{"compound": "Mo2SeS3", "space_group": "P-6m2", "method": "r²SCAN+rVV10", "B/G": 1.45, "longitudinal wave velocity [km s⁻¹]": 4.44, "shear sound velocity [km s⁻¹]": 2.66, "mean acoustic wave velocity [km s⁻¹]": 2.94, "TD [K]": 330, "minimum lattice thermal conductivity κ_min [W m-1 K-1]": 0.77}
{"compound": "BaFe2Se3", "space_group": "Pmc21", "experiment": "BaFe2Se3 (orthorhombic, double chains of edge-sharing FeSe4 tetrahedra, Pnma): Debye temperature 205 K (single crystal, calorimetric, heat capacity)", "method": "r²SCAN+rVV10", "B/G": 2.00, "longitudinal wave velocity [km s⁻¹]": 3.51, "shear sound velocity [km s⁻¹]": 1.93, "mean acoustic wave velocity [km s⁻¹]": 2.15, "TD [K]": 219, "minimum lattice thermal conductivity κ_min [W m-1 K-1]": 0.48}
{"compound": "Y3AgAu", "space_group": "Cmcm", "method": "r2SCAN", "remark": "metallic, and in good metals electrons carry most of the heat", "B/G": 2.05, "longitudinal wave velocity [km s⁻¹]": 3.89, "shear sound velocity [km s⁻¹]": 2.12, "mean acoustic wave velocity [km s⁻¹]": 2.36, "TD [K]": 239, "minimum lattice thermal conductivity κ_min [W m-1 K-1]": 0.52}
{"compound": "GdIr4B4", "space_group": "P42/n", "method": "r2SCAN", "remark": "metallic, and in good metals electrons carry most of the heat", "B/G": 3.38, "longitudinal wave velocity [km s⁻¹]": 4.98, "shear sound velocity [km s⁻¹]": 2.29, "mean acoustic wave velocity [km s⁻¹]": 2.58, "TD [K]": 329, "minimum lattice thermal conductivity κ_min [W m-1 K-1]": 0.97}
{"compound": "BaSr2SnSe4", "space_group": "Imma", "method": "r²SCAN+rVV10", "B/G": 1.76, "longitudinal wave velocity [km s⁻¹]": 4.06, "shear sound velocity [km s⁻¹]": 2.31, "mean acoustic wave velocity [km s⁻¹]": 2.57, "TD [K]": 243, "minimum lattice thermal conductivity κ_min [W m-1 K-1]": 0.49}
{"compound": "Cu2AuZn2", "space_group": "C2/m", "method": "r2SCAN", "remark": "metallic, and in good metals electrons carry most of the heat", "B/G": 3.54, "longitudinal wave velocity [km s⁻¹]": 4.15, "shear sound velocity [km s⁻¹]": 1.88, "mean acoustic wave velocity [km s⁻¹]": 2.12, "TD [K]": 264, "minimum lattice thermal conductivity κ_min [W m-1 K-1]": 0.77}
{"compound": "BaNd2S4", "space_group": "Pnma", "method": "r²SCAN+rVV10", "B/G": 1.67, "longitudinal wave velocity [km s⁻¹]": 4.11, "shear sound velocity [km s⁻¹]": 2.37, "mean acoustic wave velocity [km s⁻¹]": 2.64, "TD [K]": 262, "minimum lattice thermal conductivity κ_min [W m-1 K-1]": 0.55}
{"compound": "CaVSi2O7", "space_group": "C2", "method": "r²SCAN+U", "B/G": 2.07, "longitudinal wave velocity [km s⁻¹]": 8.67, "shear sound velocity [km s⁻¹]": 4.70, "mean acoustic wave velocity [km s⁻¹]": 5.24, "TD [K]": 697, "minimum lattice thermal conductivity κ_min [W m-1 K-1]": 2.0}
{"compound": "CoFeCrO4", "space_group": "P4122", "method": "r²SCAN+U", "B/G": 2.62, "longitudinal wave velocity [km s⁻¹]": 7.45, "shear sound velocity [km s⁻¹]": 3.75, "mean acoustic wave velocity [km s⁻¹]": 4.20, "TD [K]": 570, "minimum lattice thermal conductivity κ_min [W m-1 K-1]": 1.7}
{"compound": "ZrNi9Sb2", "space_group": "P4/mmm", "method": "r2SCAN", "remark": "metallic, and in good metals electrons carry most of the heat", "B/G": 2.35, "longitudinal wave velocity [km s⁻¹]": 5.57, "shear sound velocity [km s⁻¹]": 2.90, "mean acoustic wave velocity [km s⁻¹]": 3.25, "TD [K]": 415, "minimum lattice thermal conductivity κ_min [W m-1 K-1]": 1.2}
{"compound": "Ba2ZrWO6", "space_group": "I4/mmm", "method": "r²SCAN+U", "B/G": 2.82, "longitudinal wave velocity [km s⁻¹]": 5.82, "shear sound velocity [km s⁻¹]": 2.86, "mean acoustic wave velocity [km s⁻¹]": 3.21, "TD [K]": 394, "minimum lattice thermal conductivity κ_min [W m-1 K-1]": 1.1}
{"compound": "K2Sc2ZrS6", "space_group": "C2/m", "method": "r²SCAN+rVV10", "B/G": 1.58, "longitudinal wave velocity [km s⁻¹]": 5.47, "shear sound velocity [km s⁻¹]": 3.21, "mean acoustic wave velocity [km s⁻¹]": 3.55, "TD [K]": 365, "minimum lattice thermal conductivity κ_min [W m-1 K-1]": 0.79}